First-principles data

Formula  Symmetry  System  Functional  Volume [A^3/atom]  experiment
NiIBr  R3m  -  rev-vdW-DF2  26  -
rhombohedral Ag  R-3m, #166  +1.5% uniaxial deformation along [1-100]  EAM (force field)  17  unstrained Ag (Fm-3m): volume 16.87 Å³/atom (diffraction)
YLuAl2O6  P-3m1  +1.6% biaxial strain in the (0001) plane  MACE-MPA-0+D3(BJ) (machine-learned potential)  12  -
monoclinic In2GaAlN4  Pm, #6  +2% uniaxial deformation along [010]  DFT-r2SCAN  13  -
cubic RbF  F-43m, #216  -  MACE-MPA-0 (machine-learned potential)  31  RbF (Fm-3m): volume 22.43 Å³/atom (diffraction)
tetragonal TiWCo6  P4/mmm, #123  -  EAM (force field)  12  -
orthorhombic HfVO4  Pmn2_1, #31  -  DFT-PBEsol  12  -
2H delafossite CuAlO2  -  -  PBEsol+D3(BJ)  10  volume 9.99 Å³/atom (diffraction)